Simulation summary

Crystal & Symmetry & Theory & Result & measured \\
\hline
C₂₀H₂₆CoF₈N₄O₁₀ & No. 2 & r²SCAN+rVV10 & effective hole mass along a direction tilted 2° from the c axis 43 m_0 & - \\
TlMnSeF₂ & No. 123 & r2SCAN meta-GGA & DOS at the Fermi level 0.22 per eV per atom & - \\
zirconium molybdenum silicide ZrMoSi & No. 59 & r2SCAN meta-GGA & unscreened free-carrier plasma energy ħω_p 3.89 eV; minimum unscreened ħω_p over polarizations 2.64 eV; lowest plasmon frequency 19.00 eV; solar absorptance α_s (opaque) 42 %; light transmittance τ_v of a 10 nm layer 18 %; width of the hyperbolic frequency range 0.00 eV & - \\
Sr3TeO6 & R-3 & r2SCAN meta-GGA & modulus of rigidity 41.4 GPa; elastic modulus (E) 110 GPa; Poisson's ratio (μ) 0.33; crystal density 5.39 g/cm^3; bulk modulus B 105 GPa; universal anisotropy index A^U 1.9 & - \\
Y₄GaAsS₂ & No. 10 & r2SCAN meta-GGA & unscreened free-carrier plasma energy ħω_p 2.60 eV; minimum unscreened ħω_p over polarizations 2.49 eV; lowest plasmon frequency 16.35 eV; solar absorptance α_s (opaque) 58 %; light transmittance τ_v of a 10 nm layer 46 %; width of the hyperbolic frequency range 0.00 eV & - \\
cesium thallium magnesium chloride Cs₂TlMgCl₅ & No. 71 & r²SCAN+rVV10 & conduction-band effective mass along a 0.89 m_0; electron m* (∥ b) 1.4 m_0; electron effective mass m_e* along the c direction 1.6 m_0 & - \\
La8Ru2Ir3 & C2/m & r2SCAN meta-GGA & minimum La–Ru interatomic distance 2.67 Å; minimum La–Ir interatomic distance 2.79 Å & - \\
intermetallic LaZn & No. 62 & r2SCAN meta-GGA & La 5d orbital occupancy per atom 2.7; lanthanum 5d band centre (filled states only, Fermi level at zero) -1.33 eV; La 4f orbital occupancy per atom 0.1; lanthanum 4f band centre (filled states only, Fermi level at zero) -0.90 eV; Zn 3d orbital occupancy per atom 9.9; zinc 3d band centre (filled states only, Fermi level at zero) -7.19 eV & - \\
intermetallic BaAgIn₂Sn & No. 107 & r2SCAN meta-GGA & width of the hyperbolic frequency range 0.41 eV; average interband dielectric loss factor ε″ over the 800–2500 nm band 23 & - \\
cerium americium vanadium oxide Ce₃AmV₄O₁₆ & No. 115 & r²SCAN+U & Am 5f orbital occupancy per atom 6.2; americium 5f band centre (filled states only, Fermi level at zero) -1.00 eV; V 3d orbital occupancy per atom 2.9; vanadium 3d band centre (filled states only, Fermi level at zero) -5.69 eV; O 2p orbital occupancy per atom 4.7; oxygen 2p band centre (filled states only, Fermi level at zero) -4.68 eV & - \\
YAB (YAl₃(BO₃)₄) & No. 155 & r2SCAN meta-GGA & calculated band gap 6.1 eV & optical gap 7.5 eV (ultraviolet transmission cutoff) \\
Cr₂AsN & No. 59 & r2SCAN meta-GGA & plasma frequency 1.14 eV; v_F,rms 2.02 ×10⁵ m/s; ρ·λ 92.2 ×10⁻¹⁶ Ω m²; ω_p,min 1.10 eV; largest principal value of ω_p 1.22 eV; electrical resistivity times electron mean free path (ρ·λ) for transport along the best axis 83.4 ×10⁻¹⁶ Ω m² & - \\
intermetallic V₅Mo & No. 12 & r2SCAN meta-GGA & plasma frequency 4.24 eV; v_F,rms 2.93 ×10⁵ m/s; ρ·λ 8.87 ×10⁻¹⁶ Ω m²; ω_p,min 3.76 eV; largest principal value of ω_p 4.78 eV; electrical resistivity times electron mean free path (ρ·λ) for transport along the best axis 7.37 ×10⁻¹⁶ Ω m² & - \\
PbFCl-type BaIF & - & r²SCAN with spin–orbit coupling & E_g (r2SCAN+SOC) 4.12 eV & - \\
potassium yttrium niobium fluoride KYNb₆F₁₈ & No. 146 & r²SCAN with spin–orbit coupling & hole-band spin splitting 0.00 meV; conduction band spin-splitting energy 3 meV & - \\
Cu₂SeS & No. 115 & r2SCAN meta-GGA & Cu 3d orbital occupancy per atom 9.5; copper 3d band centre (filled states only, Fermi level at zero) -2.69 eV; Se 4p orbital occupancy per atom 4.7; selenium 4p band centre (filled states only, Fermi level at zero) -3.22 eV; S 3p orbital occupancy per atom 4.9; sulfur 3p band centre (filled states only, Fermi level at zero) -3.56 eV & - \\